First-principles data

1. OS3Zn4 in Cm, +2.4% equibiaxial strain in (010): PBEsol maximum first-shell O–neighbour separation r_max 2.118 Å, relative change in the (010) interplanar spacing -1.986 %
2. B2In5Sb7 in R3m: PBE volume per atom 31.2 A^3/atom
3. BiSb (bismuth antimonide) in Pm-3m: rSCAN (remark: doubtful) density of electronic states g(E) within roughly 0.2 eV on either side of the Fermi level 0.595 states/eV per atom
4. ZrCl4 (zirconium chloride) in P2/c: PBE+D3(BJ) D_calc 2.809 g/cc, average nearest-neighbor distance 2.395 Å, cell length a 6.323 Å, b 7.407 Å, c 6.208 Å, β (conventional cell) 108.6 degrees; vs lab value: density 2.803 g/cm³ (monoclinic, 288 K), a = 6.361, b = 7.407, c = 6.256 Å (X-ray diffraction, on the paper's own axes)
5. CaFeO6Si2 in C2/c: r2SCAN largest atomic spin magnetic moment 3.681 Bohr magnetons
6. MoSTe in P3m1, ε_biax = +2% in the (0001) plane, all other strains zero: HSE06 (remark: doubtful: the step to a band edge, which was taken from another method's bands, may not hold here) theoretical bandgap energy 0.00 eV
7. Se6Sn5Te4 in P3m1: rev-vdW-DF2 formation energy from the elements -0.22 eV per atom
8. C7Hf2Nb2Ta3 in I4mm, +2% equibiaxial strain in (001): PBEsol cell length a 3.236 Å, c 31.20 Å, D_calc 11.89 g/cc, average nearest-neighbor distance 2.210 Å, shortest Hf–neighbor distance in the first coordination shell 2.248 Å, maximum first-shell Hf–neighbour separation r_max 2.288 Å
9. CoFe7 in Cmmm: PBE total magnetic moment per atom 2.29 Bohr magnetons per atom
10. GaB5N6 in P-62m, -1.6% biaxial strain in the (11-20) plane: r²SCAN+D3(BJ) hole eff. mass (directional harmonic avg.) 0.988 m_0, strain energy Es 6.355 meV/atom, average of the two in-plane principal stresses (tension taken as positive) -6.399 GPa
11. α-elemental tin in Fd-3m: LDA volume per atom 34.3 A^3/atom; vs lab value: volume 34.19 Å³/atom (diffraction)
12. Ba2NbO6Sc in Pmm2, +1.2% equibiaxial strain in (010): r2SCAN hole eff. mass (directional harmonic avg.) 1.719 m_0, strain energy Es 3.030 meV/atom, average of the two in-plane principal stresses (tension taken as positive) 3.099 GPa
13. AlTaO4 (aluminum orthotantalate) in P21: PBEsol volume per atom 9.8 A^3/atom; vs lab value: AlTaO4 (C2/m): volume 11.73 Å³/atom (diffraction)
14. Hf3WO8 in Cmmm, -0.5% biaxial strain in the (001) plane: PBE cell length a 6.788 Å, b 6.870 Å, c 6.370 Å, D_calc 9.472 g/cc, average nearest-neighbor distance 2.052 Å, shortest Hf–neighbor distance in the first coordination shell 2.071 Å
15. InAl3P2As2 in Pmm2, +0.8% uniaxial strain along [100]: r2SCAN cell length a 4.037 Å, b 4.017 Å, c 11.33 Å, D_calc 3.684 g/cc, average nearest-neighbor distance 2.431 Å, shortest As–neighbor distance in the first coordination shell 2.444 Å
16. Co2InGaO5 in P63/mmc: PBE+U formation energy from the elements -1.77 eV per atom
17. CoIrRu in P3m1, uniaxial [11-20] strain of +2%: PET-OMat-S (machine-learned potential) strain energy Es 6.563 meV/atom, stress along the uniaxial loading direction (positive for tension) 7.760 GPa
18. MoSe2, sheet, +0.5% uniaxial strain in its plane, at right angles to a shortest lattice vector: PBEsol wavenumber of the lowest-lying optical phonon at the Brillouin zone centre (negative if imaginary) 167.1 cm^-1
19. Cu2O in Pn-3m, +2.4% biaxial strain in the (001) plane: rigid-ion Morse (force field) strain energy Es -1.237 meV/atom, average of the two in-plane principal stresses (tension taken as positive) -0.661 GPa
20. BaFe2O6Pb in P4/mmm: PBEsol total magnetic moment per atom 0.72 Bohr magnetons per atom
21. CF5Y3 in P-62m, at p = 6 GPa: GLLB-SC hole eff. mass (directional harmonic avg.) 0.789 m_0
22. Al2BiO6Ti in R3: PW91 total magnetic moment per atom 0.10 Bohr magnetons per atom
23. rutile-type calcium dibromide: r2SCAN cell length a 6.813 Å, c 4.367 Å, D_calc 3.275 g/cc, average nearest-neighbor distance 2.900 Å; vs lab value: CaBr2 (Pnnm): density 3.35 g/cm³ (298 K)
24. CdIn2Te4 (cadmium indium telluride) in I-4, same cell size and shape as CdGa2Te4: PBE0@PBE theoretical minimum direct band gap 1.999 eV; vs lab value: unstrained CdIn2Te4 (I-4): smallest direct gap 1.25 eV (293 K, unpolarized, optical absorption)
25. rhombohedral perovskite potassium metaniobate, uniaxial [11-20] strain of -1.6%: PBE theoretical minimum direct band gap 2.970 eV
26. MnSe in P63/mmc, at 8 GPa: PBEsol (remark: not the ground state; without LO-TO splitting) highest-frequency Γ mode without LO–TO splitting 241 cm^-1
27. PdPt3Si4 in Pm, uniaxial [100] strain of -0.75%: PBEsol volume per atom 14.8 A^3/atom
28. PdCo3GeSi3 in Pm: PBEsol density of electronic states g(E) within roughly 0.2 eV on either side of the Fermi level 0.347 states/eV per atom
29. AgCu5Pt2 in Cmmm: PBEsol volume per atom 13.0 A^3/atom
30. rhombohedral germanium(II) selenide in R3m, ε_biax = +2% in the (0001) plane, all other strains zero: WC theoretical bandgap energy 0.33 eV; vs lab value: unstrained GeSe (orthorhombic, Pnma): band gap 1.16 eV
31. IrPtSi2 in Pmc21: LDA density of electronic states g(E) within roughly 0.2 eV on either side of the Fermi level 0.149 states/eV per atom
32. MoN2Ti in P-3m1, +1.5% equibiaxial strain in (0001): r2SCAN (remark: doubtful) density of electronic states g(E) within roughly 0.2 eV on either side of the Fermi level 0.336 states/eV per atom